[PET-OMat-S (machine-learned potential)] CrFeCoCd (F-43m, no. 216): longitudinal acoustic velocity (polycrystalline average) = 4.288 km/s, polycrystalline transverse sound velocity = 1.103 km/s, elastic Debye temperature θD = 153.3 K
[DFT (PBEsol)] half-Heusler YPtBi: longitudinal acoustic velocity (polycrystalline average) = 3.788 km/s, polycrystalline transverse sound velocity = 2.027 km/s, elastic Debye temperature θD = 232.0 K [experimental value: Debye temperature = 222 K (single crystal, calorimetric, relaxation calorimetry)]
[GFN1-xTB (tight binding)] fcc Ir (Fm-3m): longitudinal acoustic velocity (polycrystalline average) = 4.122 km/s, polycrystalline transverse sound velocity = 2.277 km/s, elastic Debye temperature θD = 304.6 K [experimental value: longitudinal speed of sound = 5.38 km/s (298 K), transverse speed of sound = 3042 m/s, or 3.042 km/s (polycrystal, 293 K), Debye temperature = 425 K (fcc, 0 K)]
[PET-OMAD-S (machine-learned potential)] KCdCl3 (Pm-3m, no. 221): longitudinal acoustic velocity (polycrystalline average) = 4.088 km/s, polycrystalline transverse sound velocity = 2.085 km/s, elastic Debye temperature θD = 230.7 K
[Stillinger-Weber (force field)] cubic ZnTe: longitudinal acoustic velocity (polycrystalline average) = 3.712 km/s, polycrystalline transverse sound velocity = 1.882 km/s, elastic Debye temperature θD = 205.8 K [experimental value: longitudinal speed of sound = 3.8 km/s (298 K), Debye temperature = 225.3 K (from elastic constants, ultrasonic elastic constants at low temperature)]
[EAM (force field)] Fe3Au (Pm-3m, no. 221): longitudinal acoustic velocity (polycrystalline average) = 3.982 km/s, polycrystalline transverse sound velocity = 1.868 km/s, elastic Debye temperature θD = 266.7 K
[MACE-MPA-0 (machine-learned potential)] Mg (Fm-3m, no. 225): longitudinal acoustic velocity (polycrystalline average) = 5.540 km/s, polycrystalline transverse sound velocity = 2.881 km/s, elastic Debye temperature θD = 338.0 K [experimental value: Mg (P63/mmc): transverse speed of sound = 3.05 km/s (polycrystal, 295 K), Debye temperature = 330 K (average value); Mg (phase not stated): longitudinal speed of sound = 5.77 km/s (bulk (plate) velocity)]
[MACE-MPA-0 (machine-learned potential)] SrTaO3 (Pm-3m, no. 221), on the lattice of BaTaO3: longitudinal acoustic velocity (polycrystalline average) = 5.383 km/s, polycrystalline transverse sound velocity = 2.804 km/s, elastic Debye temperature θD = 386.3 K
[PET-MAD-S 1.6 (machine-learned potential)] elpasolite Cs2LiLaCl6 (Fm-3m, no. 225): longitudinal acoustic velocity (polycrystalline average) = 3.252 km/s, polycrystalline transverse sound velocity = 1.808 km/s, elastic Debye temperature θD = 191.4 K
[PET-OMAD-S (machine-learned potential)] cubic perovskite CsPbI3: longitudinal acoustic velocity (polycrystalline average) = 2.275 km/s, polycrystalline transverse sound velocity = 1.174 km/s, elastic Debye temperature θD = 107.2 K
[SevenNet-l3i5 (machine-learned potential)] PtCu3 (Pm-3m): longitudinal acoustic velocity (polycrystalline average) = 4.482 km/s, polycrystalline transverse sound velocity = 2.202 km/s, elastic Debye temperature θD = 313.8 K
[SevenNet-0 (machine-learned potential)] fluorite IrO2 (Fm-3m, no. 225) (remark: doubtful: the cell is unstable against strain in DFT): longitudinal acoustic velocity (polycrystalline average) = 5.774 km/s, polycrystalline transverse sound velocity = 2.512 km/s, elastic Debye temperature θD = 391.6 K
[PET-OMAD-S (machine-learned potential)] ordered Ga0.5In0.5Sb (F-43m, no. 216): longitudinal acoustic velocity (polycrystalline average) = 3.609 km/s, polycrystalline transverse sound velocity = 1.994 km/s, elastic Debye temperature θD = 209.3 K
[DFT (PBEsol)] 6H-GeC, started as P63mc (form 1): longitudinal acoustic velocity (polycrystalline average) = 8.107 km/s, polycrystalline transverse sound velocity = 5.075 km/s, elastic Debye temperature θD = 729.2 K
[PET-OMat-S (machine-learned potential)] rock-salt SnP: longitudinal acoustic velocity (polycrystalline average) = 4.607 km/s, polycrystalline transverse sound velocity = 2.687 km/s, elastic Debye temperature θD = 317.1 K
[EAM (force field)] Al (Fm-3m, no. 225): longitudinal acoustic velocity (polycrystalline average) = 6.594 km/s, polycrystalline transverse sound velocity = 3.303 km/s, elastic Debye temperature θD = 432.3 K [experimental value: longitudinal speed of sound = 6.42 km/s (polycrystal, 295 K), transverse speed of sound = 3.04 km/s (298 K), Debye temperature = 394 K (fcc)]